DFT results

HSE12s+SOC run on TlLaSeTe (space group R3m), (11-20) facet, d_slab = 4.5 Å finished: theoretical VBM–CBM gap = 2.59 eV
HSE06 run on Sc4GeS3 (space group I4/mmm), (100) surface, 10.5 Å film (remark: doubtful: it includes the strain energy of another functional's geometry) finished: specific surface energy = 0.63 J/m^2
PBEsol run on cubic Sn3Y, (111) facet, d_slab = 8.0 Å (remark: doubtful) finished: electronic DOS in a window of about ±0.2 eV centered on the Fermi energy = 0.362 states/eV per atom
r2SCAN run on Rh6MgSiAs3 (space group P-6m2) finished: unit-cell parameter a = 7.218 Å, cell length c = 3.615 Å
mBEEF run on Co3YLa7 (space group P3) finished: electronic DOS in a window of about ±0.4 eV centered on the Fermi energy = 1.104 states/eV per atom
rVV10 run on TiHfSe2Te2 (space group Cm), two-dimensional crystal, 1L finished: cleaving energy = 0.42 J/m^2
HSE06 run on PtPd2Cu (space group Cmcm), (001) surface, 5.7 Å film (remark: doubtful: it includes the strain energy of another functional's geometry) finished: specific surface energy = 1.58 J/m^2
r2SCAN run on CrW4Ti2Ta (space group C2/m) finished: V/N = 15.6 Å³/atom
LDA run on ordered AlP0.5As0.5 (space group P1), Sb_As (site 4 of 4), 1 out of 8 (remark: doubtful: it includes the strain energy of another functional's geometry) finished: ΔE_sub = 1.03 eV
optB88-vdW run on Hf3STe5 (space group P3m1) finished: electronic DOS in a window of about ±0.4 eV centered on the Fermi energy = 0.224 states/eV per atom
r2SCAN run on BaCuO6I (space group P312), neutral Cu vacancy, 54-atom cell finished: average outward displacement of the defect's nearest neighbors = 0.234 Å, maximum atomic displacement in the host lattice = 0.325 Å
HSE06 run on Na2Te3Mo3O16 (space group C2), neutral V_O (site 3 of 8), 24-atom supercell finished: theoretical maximum gap around the Fermi energy = 2.336 eV, theoretical E_LUMO − E_HOMO = 2.336 eV, net spin magnetic moment per cell = 2 Bohr magnetons [lab value: undoped Na2Te3Mo3O16 (C2): band gap 2.95 eV]
PBEsol run on SrAuIn (space group Pnma), (100) surface, 7.7 Å film finished: vacuum work function = 3.66 eV
LDA run on HgBeS2 (space group R3m), (11-20) facet, d_slab = 5.6 Å (remark: doubtful: it includes the strain energy of another functional's geometry) finished: specific surface energy = 0.51 J/m^2
r2SCAN+D3(BJ) run on SnPd3Mg2 (space group P-3m1), (11-20) facet, d_slab = 11.3 Å finished: vacuum work function = 4.29 eV
PBEsol run on Ir8Hf (space group I4/mmm), (100) facet, d_slab = 8.2 Å finished: specific surface energy = 3.30 J/m^2
GAM run on Mg2MnO3 (space group C2/m), Li substituting for Mg, 1 in 8 (remark: doubtful: it includes the strain energy of another functional's geometry) finished: ΔE_sub = 1.18 eV
LDA run on AlV4C2P (space group P-6m2), (11-20) facet, d_slab = 7.4 Å finished: vacuum work function = 4.36 eV
r2SCAN+D3(BJ)-ATM run on sodium hexachlorozirconate (Na2ZrCl6) (space group R-3), two-dimensional crystal, 4 layers thick finished: EA = 4.26 eV
r2SCAN run on ScHfZr2N (space group P2/m), Ti substituting for Zr, 1 in 12 finished: unit-cell parameter a = 4.430 Å, length of lattice vector b = 4.633 Å, cell length c = 4.535 Å, average distance from the impurity site to the 2 nearest atoms = 2.134 Å, relative change in volume per atom = -1.150 %
HSE06 run on ZrBe2 (space group P6/mmm), (11-20) facet, d_slab = 9.5 Å finished: theoretical VBM–CBM gap = 0.00 eV
LDA run on Y3CoTe (space group P21/m), (110) surface, 6.9 Å film finished: vacuum work function = 3.44 eV
PBEsol run on La2YLuO6 (space group P21/c), neutral Y vacancy, 40-atom cell finished: net spin magnetic moment per cell = 3 Bohr magnetons, maximum local spin moment = 0.297 Bohr magnetons
r2SCAN run on GaIn2PAs2 (space group Pm) finished: V/N = 25.6 Å³/atom
sX-LDA run on HfNH (space group F-43m), (110) facet, d_slab = 10.4 Å finished: VBM depth below vacuum = 5.13 eV
r2SCAN run on Ga4Sc2La (space group Immm), (100) facet, d_slab = 8.1 Å finished: theoretical VBM–CBM gap = 0.00 eV
PBEsol run on CaTi2O4 (space group Cmcm) finished: electronic DOS in a window of about ±0.4 eV centered on the Fermi energy = 0.416 states/eV per atom
HSE06 run on Al2ZnPdSc4 (space group R-3m), neutral Sc_Zn, 32-atom cell, μ_i = μ_i(pure element) (remark: doubtful: it includes the strain energy of another functional's geometry) finished: defect formation energy = 1.27 eV
LDA run on TaLaBa2O6 (space group R-3), neutral O_i, 30-atom supercell finished: theoretical maximum gap around the Fermi energy = 3.412 eV, theoretical E_LUMO − E_HOMO = 3.412 eV
SG4 run on AlGaIr2Ca2 (space group C2/c), (001) facet, d_slab = 8.3 Å (remark: doubtful: it includes the strain energy of another functional's geometry) finished: specific surface energy = 1.31 J/m^2
r2SCAN run on Mg6TlIn3Ga6 (space group C2) (remark: doubtful: it includes the strain energy of another functional's geometry) finished: mixing enthalpy with respect to Immm Mg3In2Ga3 and Immm Mg3Tl2Ga3 = 2.835 meV per atom
PET-MAD-S 1.6 (machine-learned potential) run on PdRuAs (space group F-43m) finished: G_H = 77.09 GPa, VRH-averaged elastic modulus E = 201.9 GPa, C11 = 334.0 GPa, C12 = 98.08 GPa, C44 = 57.61 GPa, Poisson's ratio (Hill) = 0.310